Computed values

compound & symmetry & system & functional & remark & E_f [eV per atom] & experiment \\
\hline
NbMo2Si3C6 & P3m1, trigonal & - & hybrid DFT (HSE06) & doubtful: it includes the strain energy of another functional's geometry & 0.20 & - \\
CuNiCo2O4 & P2/m, monoclinic & - & DFT (PBEsol) & - & -0.94 & - \\
Eu2CuH6 & P-3m1, trigonal & - & DFT (r2SCAN) & - & -0.45 & - \\
CaAuMg3 & I4mm, tetragonal & - & DFT (PBEsol) & - & -0.32 & - \\
SnGe4SSe4 & R3m & - & rev-vdW-DF2 & - & -0.31 & - \\
Y6FeBi2 & P-62m, hexagonal & - & DFT-LDA & - & -0.51 & - \\
Ni3Co4Ga & P4/mmm, tetragonal & - & DFT (PBEsol) & - & -0.06 & - \\
NbAu2 & P6/mmm, hexagonal & - & MACE-MPA-0 (machine-learned potential) & - & -0.12 & - \\
ScIn3S6 & R32, rhombohedral & R32 ordering, 38% unlike pairs & TM & doubtful: it includes the strain energy of another functional's geometry & -0.99 & - \\
Sr2AgSb & Fm-3m, cubic & - & DFT (PBEsol) & - & -0.70 & - \\
infinite-layer GdNiO2 & - & - & mBEEF & - & -2.33 & - \\
IrSn2 & I4/mcm, tetragonal & - & DFT (r2SCAN) & - & -0.19 & - \\
YAu4Ag2 & I4/mmm, tetragonal & - & DFT (r2SCAN) & - & -0.42 & - \\
Sn7S6Se & R-3 & - & PET-MAD-S 1.6 (machine-learned potential) & - & -0.42 & - \\
Cu3VS4 & I-42m, tetragonal & - & DFT (r2SCAN) & - & -0.64 & - \\
WMo2Ni2 & I4mm, tetragonal & - & RPA@PBEsol & doubtful: it includes the strain energy of another functional's geometry & 0.02 & - \\
NbCo2Pb & Fm-3m & - & MACE-MPA-0 (machine-learned potential) & - & 0.23 & - \\
Hf2Ti2Ge3 & C2/m & - & DFT (PBEsol) & - & -0.53 & - \\
Ca2AlNbO6 & Fm-3m & - & SevenNet-l3i5 (machine-learned potential) & - & -2.90 & - \\
VWB4 & Pmma, orthorhombic & - & DFT (r2SCAN) & - & -0.40 & - \\
Sc3Ir2Ag3 & P-62m, hexagonal & - & DFT-LDA & - & -0.55 & - \\
MgLi2SiSe4 & I-42m, tetragonal & - & DFT-LDA & doubtful: it includes the strain energy of another functional's geometry & -0.96 & - \\
IrGa & P21/c, monoclinic & - & DFT (PBEsol) & - & -0.35 & IrGa (Pm-3m): formation enthalpy = -86.6 kJ/mol (298 K, direct synthesis calorimetry) \\
TiW2MoCo8 & P3m1, trigonal & - & DFT (r2SCAN) & - & 0.00 & - \\
ZrSi3C4 & Amm2, orthorhombic & - & DFT (PBEsol) & - & -0.01 & - \\
CuMoSe4 & P-1, triclinic & - & DFT (PBEsol) & - & -0.21 & - \\
MnCo2Al & Fm-3m & - & DFT (PBEsol) & - & -0.35 & MnCo2Al (alloy, Pm-3m): formation enthalpy = -110.4 kJ/mol (298 K, high-temperature direct synthesis calorimetry) \\
GaAl2S3 & C2/m, monoclinic & - & r2SCAN-L & doubtful: it includes the strain energy of another functional's geometry & -0.92 & - \\
BeCd3SeTe3 & Amm2, orthorhombic & - & hybrid DFT (HSE06) & - & -0.57 & - \\
FeNi3Ag & Cmcm, orthorhombic & - & DFT (r2SCAN) & doubtful: it includes the strain energy of another functional's geometry & 0.16 & - \\
Nb3WC2N2 & P3m1, trigonal & - & WC & - & -0.78 & - \\
Mn4Pt2CuAu & C222 & - & BEEF-vdW & doubtful: it includes the strain energy of another functional's geometry & -0.26 & - \\